## SnGe7C4 (space group No. 156), [11-20] axis strained by +1%, remaining dimensions unchanged
r2SCAN meta-GGA results
min. optical phonon freq. at Γ (imag. as negative): 46.72 cm-1

## CuO (space group No. 216), ε_[110] = +2.4%, uniaxial
MACE-MPA-0 (machine-learned potential) results
strain energy: 0.042 meV atom⁻¹
stress along the uniaxial loading direction (positive for tension): 0.031 GPa

## B4P2AsSb (space group No. 156)
r2SCAN meta-GGA results
remark: doubtful: the gap is so narrow that the bands may be inverted
m_e*: 0.36 m₀

## Mg3Zn2O5 (space group No. 71), 4 GPa
DFT (PBEsol) results
cell volume per atom: 9.3 Å3/atom

## In2MnZnF6 (space group No. 225)
PBEsol+U results
cell volume per atom: 14.5 Å3/atom

## ZrSeS4 (space group No. 10)
r2SCAN+D3(BJ) results
m_e*: 0.23 m₀

## Zn5NiO6 (space group C2/m)
r2SCAN+rVV10 results
cell volume per atom: 9.5 Å3/atom

## Ag2CdSe4 (space group No. 88), 8 GPa
HSEsol results
computed electronic band gap: 0.82 eV

## TiSnTe4 (space group No. 82)
HISS+SOC results
computed smallest direct gap: 1.137 eV

## ScMoN3 (space group No. 40), +4.5% isotropic strain within the (100) plane
r2SCAN+rVV10 results
strain energy: 25.93 meV atom⁻¹
average in-plane stress (tensile positive): 5.753 GPa

## Ta3VC4 (space group No. 221)
PET-MAD-S 1.6 (machine-learned potential) results
cell volume per atom: 10.7 Å3/atom

## NaTlFe2Se4 (space group No. 5)
r2SCAN meta-GGA results
remark: doubtful: it relaxed to a cell whose proportions differ from the given one's by over 8%
highest spin moment of any atom: 3.395 μ_B

## InSc (space group No. 123)
SCAN results
cell volume per atom: 22.0 Å3/atom

## CuAsTe (space group Pmn21)
HISS results
computed electronic band gap: 0.00 eV

## Y2AuCu (space group No. 38)
DFT (PBEsol) results
ν_H: 0.405
polycrystalline longitudinal elastic wave velocity v_l: 3.570 km s⁻¹
transverse elastic wave velocity in the polycrystal: 1.427 km s⁻¹
Debye temperature from elastic constants: 171.7 K

## ZrNi2Si2 (space group I4/mmm), +1.5% uniaxial strain along [001]
r2SCAN+rVV10 results
cell volume per atom: 13.5 Å3/atom
expt.: unstrained ZrNi2Si2 (I4/mmm): volume = 13.61 Å³/atom (diffraction)

## YZrPt4Al2 (space group No. 187)
PET-OMat-S (machine-learned potential) results
elastic stiffness c44: 50.15 GPa
ν_H: 0.335
polycrystalline longitudinal elastic wave velocity v_l: 4.326 km s⁻¹
transverse elastic wave velocity in the polycrystal: 2.155 km s⁻¹
Debye temperature from elastic constants: 273.7 K

## In2GaP3 (space group No. 146)
DFT (PBEsol) results
min. optical phonon freq. at Γ (imag. as negative): 55.48 cm-1

## Cs2KRbSe2 (space group P-4m2)
HSE03+SOC results
computed electronic band gap: 2.34 eV

## AlB2-type VB2 (space group P6/mmm), +4.5% shear strain between [0001] and [1-100]
PET-MAD-S 1.6 (machine-learned potential) results
remark: without LO-TO splitting
highest phonon wavenumber at q = 0 (without LO–TO splitting): 906 cm-1

## wurtzite CdTe, 4 GPa
r2SCAN meta-GGA results
computed smallest direct gap: 1.473 eV
expt.: CdTe (wurtzite, P63mc): band gap = 1.53 eV (nanostructure, micro-photoluminescence)

## Pb4SnSe3Te2 (space group No. 160)
PET-OMat-S (machine-learned potential) results
cell volume per atom: 31.7 Å3/atom

## Be2Cl3I (space group Cm)
PET-MAD-S 1.6+D3(BJ) (machine-learned potential) results
E_f: -1.47 eV atom⁻¹

## RbNa2H3 (space group No. 71), ε_[001] = +0.75%, uniaxial
mBEEF results
strain energy: 0.212 meV atom⁻¹
stress along the uniaxial loading direction (positive for tension): 0.106 GPa

## CaNiSi3 (space group No. 107)
DFT (PBEsol) results
resistivity ρ at 300 K: 17.0 uOhm cm

## In2Ga2S3Se (space group No. 8)
rVV10 results
remark: without LO-TO splitting
highest phonon wavenumber at q = 0 (without LO–TO splitting): 311 cm-1

## SrIn2O4 (space group No. 63)
BLYP results
remark: doubtful: it includes the strain energy of another functional's geometry
E_f: -1.97 eV atom⁻¹

## InGaAlVAs4 (space group No. 6), ε_[100] = +2.4%, uniaxial
r2SCAN0 results
magnetic moment per atom: 0.25 Bohr magnetons per atom

## Ru2Al3 (space group P-3m1)
optPBE-vdW results
cell volume per atom: 15.7 Å3/atom

## Ag3ScCl6 (space group No. 148)
DFT (PBEsol) results
elastic stiffness c44: 9.02 GPa
highest zone-center phonon frequency of the computed cell: 283.6 cm-1
ν_H: 0.393
polycrystalline longitudinal elastic wave velocity v_l: 3.613 km s⁻¹
transverse elastic wave velocity in the polycrystal: 1.515 km s⁻¹
Debye temperature from elastic constants: 180.5 K

## Pb3MgS4 (space group R-3m)
HSEsol+SOC results
computed smallest direct gap: 0.628 eV

## KLiS (space group No. 194)
DD-r2SCANH results
computed smallest direct gap: 4.893 eV